Calculated properties

Calculations on CdMgSe2 (P4/mmm) (on the lattice of CdMgS2) with DFT-LDA (remark: without LO-TO splitting) yield a highest-frequency Γ mode without LO–TO splitting of 269 1/cm.

With WC, we obtain for BiScO₃ (R3c, no. 161) a V/N of 13.5 Å³ per atom. In experiments on BiScO3 (C2), the volume is 13.73 Å³/atom (diffraction).

With PET-MAD-S 1.6 (machine-learned potential), we obtain for HgGa4P4Se (R3m) (+1.5% biaxial strain in the (0001) plane) a lowest optical phonon frequency at Γ (imaginary shown as negative) of 25.48 1/cm.

Calculations on CoNiAgCu (Pmm2, no. 25) with HSE yield a lowest optical phonon frequency at Γ (imaginary shown as negative) of 25.49 1/cm.

With r²SCAN, we obtain for Cu₅AgSi (P4/mmm, no. 123) a V/N of 13.3 Å³ per atom.

With HSE, we obtain for V2MoPd (P4/mmm) a lowest optical phonon frequency at Γ (imaginary shown as negative) of 135.2 1/cm.

Calculations on MgGaAlSe₃Te (P1, no. 1) with PBEsol+D3 yield a me* of 0.20 m_e.

With CAM-B3LYP, we obtain for Ge₂As₂Te₅ (P3̄m1, no. 164) ([112̄0] axis strained uniaxially by -0.75%) a theoretical lowest direct bandgap of 2.445 eV.

With GGA-PBEsol, we obtain for Pd₂SiGe₂ (Cm, no. 8) a V/N of 17.4 Å³ per atom.

Calculations on NiPt₅Cu₄Ga₂ (C2/m, no. 12) with HSE yield a density of states N(E) averaged over approximately EF ± 0.4 eV of 0.276 states/eV per atom and an E_mix (ref. Ni₃Cu₂Ga and Pt₃Cu₂Ga, both Cmmm) of -7.349 meV atom⁻¹.

Calculations on Sc2PbTiO6 (R3) (+1.2% biaxial strain in the (0001) plane) with DD-r2SCANH yield a theoretical lowest direct bandgap of 4.438 eV.

With rSCAN, we obtain for PtCuAgZn (P4mm) a V/N of 14.3 Å³ per atom.

Calculations on HfNb₂Ti₃N₆ (P312, no. 149) with r²SCAN yield a theoretical band gap Eg of 0.00 eV.

Calculations on Mg2GeSiAs4 (I-4) (on the lattice of Mg2SnSiAs4) with CAM-B3LYP (remark: without LO-TO splitting) yield a highest-frequency Γ mode without LO–TO splitting of 371 1/cm.

Calculations on Ba₂Au (Cmce, no. 64) with GGA-PBEsol yield an E_form of -0.47 eV/atom.

Calculations on BaMgAu₂Al₂ (P3̄m1, no. 164) with r²SCAN yield an E_form of -0.63 eV/atom.

With GGA-PBEsol, we obtain for MgCdZnS₃ (Imm2, no. 44) a V/N of 22.1 Å³ per atom.

With M06-SX, we obtain for MgTlF₃ fluoroperovskite (at 8 GPa) a theoretical band gap Eg of 5.25 eV.

Calculations on Rb2MnGeS4 (I-42m) (on the lattice of Rb2MnSnS4) with r2SCAN+rVV10 yield a largest atomic spin magnetic moment of 4.469 μB.

With HISS, we obtain for Tb₂O₂S (P3̄m1, no. 164) a net magnetic moment μ of 2.40 Bohr magnetons per atom.

Calculations on InScCu₂O₂Te₂ (P4mm, no. 99) (at 15 GPa) with PET-OMat-S (machine-learned potential) yield a lowest optical phonon frequency at Γ (imaginary shown as negative) of 69.06 1/cm.

Calculations on Cu₂FeGeSe₄ (I4̄2m, no. 121) with r²SCAN yield a maximum zone-centre phonon frequency ω_max of the modelled cell of 273.4 1/cm and a largest atomic spin magnetic moment of 3.352 μB.

With TASK, we obtain for HfFe₅ (Cmmm, no. 65) a net magnetic moment μ of 1.96 Bohr magnetons per atom.

Calculations on In2Ga4PBi5 (P3m1) with HSE yield an E_form of -0.05 eV/atom.

Calculations on IF₃ (Cmc2₁, no. 36) (at 1 GPa) with rVV10 (remark: without LO-TO splitting) yield a highest-frequency Γ mode without LO–TO splitting of 545 1/cm.

Calculations on Ga₃AlP₂Sb₂ (R3m, no. 160) with r2SCAN+SOC yield an E_form of -0.31 eV/atom.

With OFR2, we obtain for WPt₅ (P6̄2m, no. 189) a density of states N(E) averaged over approximately EF ± 0.2 eV of 1.077 states/eV per atom.

Calculations on Cd3BeS2Te2 (P3m1) (at 6 GPa) with r2SCAN0 yield a theoretical band gap Eg of 1.92 eV.

Calculations on Ta2Nb2Mo3Pt (Pmmm) with GGA-PBEsol yield a theoretical band gap Eg of 0.00 eV.

Calculations on BaSnV₂O₈ (P3̄m1, no. 164) with HSE yield a V/N of 16.4 Å³ per atom.

With GGA-PBEsol, we obtain for LiCuS (F4̄3m, no. 216) (remark: doubtful) a static relative permittivity of 11.4.

With HSE, we obtain for K₄SeS₅ (Cm, no. 8) a theoretical lowest direct bandgap of 2.208 eV.